Simulation summary

DFT (PBEsol) predicts that Co$_{2}$SnSi$_{2}$ (cobalt tin silicide) in No. 164 has a volume of 14 Å³/atom.

hybrid DFT (HSE06) predicts that IrTaO4 in I41md has a volume of 11 Å³/atom.

HISS predicts that MgCd5S2Te4 in P3m1 (at 1.5 GPa) has a volume of 30 Å³/atom.

DFT (r2SCAN) predicts that Ti$_{2}$NiSi (titanium nickel silicide) in No. 123 has a volume of 14 Å³/atom.

MACE-MPA-0 (machine-learned potential) gives KSnAs (potassium tin arsenide) in No. 160 a volume of 31 Å³/atom. Measurements on KSnAs (P63mc) find a volume of 31.13 Å³/atom (diffraction).

r2SCAN+D4 gives cubic MgRbCl$_{3}$ (-0.5% biaxial strain in the (110) plane) a volume of 25 Å³/atom. Measurements on unstrained MgRbCl3 (P63/mmc) find a volume of 25.54 Å³/atom (diffraction).

DFT (r2SCAN) predicts that La4N3 in I4/mmm has a volume of 21 Å³/atom.

PET-OMat-S (machine-learned potential) predicts that Ba$_{4}$ZnCd intermetallic in No. 65 (-1.5% biaxial strain in the (001) plane) has a volume of 45 Å³/atom.

hybrid DFT (HSE06) gives In$_{5}$Ga$_{2}$P$_{7}$ (indium gallium phosphide) in No. 119 a volume of 24 Å³/atom.

DFT (r2SCAN) gives CuHg$_{2}$GaTe$_{4}$ (copper mercury gallium telluride) in No. 82 a volume of 31 Å³/atom.

DFT (r2SCAN) predicts that ZnAu$_{2}$GeTe$_{4}$ in No. 121 has a volume of 30 Å³/atom.

r2SCAN+D3(BJ) gives Al$_{4}$P$_{2}$AsSb in No. 160 (+1.5% biaxial strain in the (0001) plane) a volume of 23 Å³/atom.

WC predicts that W$_{5}$Mo$_{4}$ intermetallic in No. 139 has a volume of 16 Å³/atom.

TM gives La4O in Pm-3m a volume of 28 Å³/atom.

DFT (LDA) gives ScW intermetallic in No. 129 a volume of 19 Å³/atom.

PET-OMAD-S (machine-learned potential) predicts that Cd$_{6}$S$_{3}$SeTe$_{2}$ in No. 156 has a volume of 28 Å³/atom.